Computed values

Formula; Symmetry; System; expt.; Theory; Remark; Result
strontium monofluorophosphate (SrPO3F); No. 14; (001) facet, 10.3 Å slab; -; vdW-DF3-opt1; doubtful: it includes the strain energy of another functional's geometry; surface energy γ 0.47 J m⁻²
RuNi5; Pmmn; (010) surface, 11.2 Å film; -; HISS; doubtful: it includes the strain energy of another functional's geometry; surface energy γ 1.63 J m⁻²
HfZr2N (hafnium zirconium nitride); No. 36; -; -; MACE-MPA-0 (machine-learned potential); -; volume 17.9 Å^3/atom
intermetallic Nb2PtNi; No. 139; neutral Nb monovacancy (V_Nb), 36-atom simulation cell; -; r²SCAN+rVV10; -; average DOS within approximately ±0.4 eV of the Fermi level 0.762 states/eV per atom
Ba3Y4O9; R3; Er substituting for Y (site 2 of 4), 1 in 8; undoped Ba3Y4O9 (R3): band gap 5.59 eV (powder, diffuse reflectance); DFT (PBEsol); -; "calculated widest gap in the density of states around E_F 1.695 eV; calculated electronic gap between occupied and empty levels 0.786 eV"
intermetallic Sr2ZnAl3; No. 8; Ba on the Sr site (Ba_Sr) (site 2 of 2), 1/8 substitution; -; DFT (PBEsol); -; average DOS within approximately ±0.4 eV of the Fermi level 0.466 states/eV per atom
Zn2Lu2AlGaSe2Te6; No. 1; -; -; GAM; -; volume 35.3 Å^3/atom
Pd3Cu; Pm-3m; -; -; MEAM (force field); -; "polycrystalline longitudinal elastic wave velocity v_l 4.678 km s⁻¹; polycrystalline transverse sound velocity 2.092 km s⁻¹; Debye temperature from elastic wave velocities 292.9 K"
intermetallic La2Rh2Au (100); No. 127; 11.1 Å slab; -; N12; -; average DOS within approximately ±0.2 eV of the Fermi level 0.510 states/eV per atom
In2AlAs3 (indium aluminum arsenide); No. 36; (110) facet, 8.2 Å slab; -; hybrid DFT (HSE06); -; CBM depth below vacuum 3.64 eV
HfSTe; No. 11; 2D slab, 1 monolayer; -; r²SCAN+D3(BJ); -; cleavage energy 0.28 J m⁻²
Ga7P2As3Sb2; No. 160; -; -; hybrid DFT (HSE06); -; "calculated widest gap in the density of states around E_F 0.422 eV; calculated electronic gap between occupied and empty levels 0.422 eV"